Simulation summary

| Formula | Space group | Case | Method | Remark | Result | lab value |
|---|---|---|---|---|---|---|
| Ca2LaIr | Pnma | (001) surface, 9.8 Å film | HSE12s | doubtful: it includes the strain energy of another functional's geometry | E_surf 0.8 J m-2 | - |
| ZrPdSi | Pnma | indium replacing palladium, 1 in 8 | MACE-MPA-0 (machine-learned potential) | - | substitution energy 2.0 eV | - |
| Pt5Pd4 | Immm | - | EAM (force field) | without LO-TO splitting | highest-frequency Γ mode without LO–TO splitting 194 1/cm | - |
| SrMgCu10 | Pmmm | neutral copper-site vacancy (site 2 of 5), 24-atom cell | DFT (LDA) | - | N(E) within ~0.4 eV of EF 0.331 states/eV per atom | - |
| HfTa3C2 | P-3m1 | - | r2SCAN+SOC | - | N(E) within ~0.4 eV of EF 0.480 states/eV per atom | - |
| ScZnCrO4 | Imma | neutral zinc antisite on the chromium site, 28-atom cell | DFT-HSE06 | - | calculated highest occupied to lowest unoccupied eigenvalue gap 1.357 eV; total spin moment per cell 2 μ_B; largest single-site spin moment (m_max) 2.610 μ_B | - |
| ordered Zr0.625Ti0.375N | Cmm2 | neutral zirconium-site vacancy (site 4 of 4), 32-atom cell, from the pure elements | DFT-HSE06 | doubtful: it includes the strain energy of another functional's geometry | formation energy E_f 2.8 eV | - |
| Hf4Nb2TiC7 | Imm2 | neutral hafnium-site vacancy (site 1 of 4), 28-atom cell, from the pure elements | r2SCAN+SOC | doubtful: it includes the strain energy of another functional's geometry | formation energy E_f 7.9 eV | - |
| BaPbI | R-3m | - | SevenNet-l3i5+D3(BJ) (machine-learned potential) | - | Hill-averaged shear modulus GH 3.21 GPa; VRH-averaged elastic modulus E 8.91 GPa; elastic stiffness constant C11 21.34 GPa; elastic stiffness constant C12 16.03 GPa; elastic stiffness constant C13 9.50 GPa; elastic stiffness constant C33 12.86 GPa | - |
| Ba3PbO4 | Amm2 | - | HSE06+D3 | - | calculated band gap 2.7 eV | - |
| Nb6Mo | C2/m | - | PET-OMAD-S (machine-learned potential) | - | lowest optical-branch frequency at the BZ center (negative for an imaginary mode) 101.8 1/cm | - |
| Ta2VRu5(100) | Pbam | 8.0 Å film | BEEF-vdW | doubtful: it includes the strain energy of another functional's geometry | E_surf 3.0 J m-2 | - |
| LiYW2O8 | P2/c | sulfur replacing oxygen (site 3 of 4), 6.25% S | AM05 | - | calculated maximum bandgap in the neighbourhood of the Fermi energy 2.339 eV; calculated highest occupied to lowest unoccupied eigenvalue gap 2.339 eV | - |
| ordered In0.2Ga0.8N | Imm2 | neutral nitrogen-site vacancy (next to 2 Ga and 2 In), 30-atom cell | DFT-r2SCAN | - | average outward displacement of the defect's nearest neighbors -0.079 Å; largest displacement of a host atom 0.249 Å | - |
| CoSi31 | R3 | close pair | r2SCAN+rVV10 | doubtful: it includes the strain energy of another functional's geometry | pair interaction energy (negative = attractive) 0.407 eV | - |
| ZrV4W | F-43m | neutral vanadium antisite on the tungsten site, 24-atom cell, from the pure elements | DFT-PBEsol | - | formation energy E_f 0.7 eV | - |
| HfTiAuCu(110) | P4mm | 4.6 Å film | DFT-PBEsol | - | E_surf 1.8 J m-2 | - |
| IrBiO4(001) | P2_1/c | 7.3 Å film | DFT-PBEsol | - | work function φ 5.2 eV | - |
| Ta2Nb2Cr3 | P3m1 | - | DFT-HSE06 | - | calculated band gap 0.0 eV | - |
| PdNiCu2(10-10) | R-3m | 6.0 Å film | EAM (force field) | - | E_surf 1.7 J m-2 | - |
| Sc2S3(001) | Fddd | 16.4 Å film | DFT (LDA) | - | ionization potential (IP) 5.7 eV | - |
| NbSe2 | P6_3/mmc | phosphorus replacing selenium (site 2 of 2), 1 in 32 | r2SCAN+D3(BJ) | doubtful: the cells may differ in a second way, such as a distortion that only some of them made, so their differences needn't come from the stated change | substitution energy 1.3 eV | - |
| CoAuAgSn2 | P3m1 | - | DFT-PBEsol | - | shear sound speed (polycrystalline) 1.400 km/s; Debye temperature ΘD from the average sound velocity 178.3 K | - |
| Ni3Sn | P6_3/mmc | - | vdW-DF3-opt2 | - | calculated band gap 0.0 eV | band gap 0 eV (metallic, no gap) |
| TaMoN | P4/nmm | - | r2SCAN+SOC | doubtful: it includes the strain energy of another functional's geometry | formation energy per atom -0.9 eV/atom | - |
| Y2ZnAl | Fm-3m | neutral Al vacancy, 32-atom cell | DFT-r2SCAN | - | average outward displacement of the defect's nearest neighbors -0.051 Å; largest displacement of a host atom 0.051 Å | - |
| MgAg3(0001) | P6_3/mmc | 4.7 Å film | EAM (force field) | - | E_surf 0.7 J m-2 | - |
| TiTaSb(001) | I4/mmm | 7.1 Å film | DFT-PBEsol | - | calculated band gap 0.0 eV | - |
| AgHgF6 | P-1 | - | DFT-r2SCAN | - | N(E) within ~0.4 eV of EF 0.227 states/eV per atom | - |
| CrMoF6 | R-3 | - | PBEsol+DMFT | - | largest lasting magnetic moment of any d shell in the paramagnetic regime 2.933 μ_B; max. instantaneous d moment 3.007 μ_B | - |
| TiV7 | R-3m | neutral vanadium-site vacancy (next to 1 Ti and 13 V), 32-atom cell | SOGGA | - | N(E) within ~0.4 eV of EF 1.551 states/eV per atom | - |
| GeO2(100) | Pnma | 9.7 Å film | revTPSS | doubtful: it includes the strain energy of another functional's geometry | E_surf 1.1 J m-2 | - |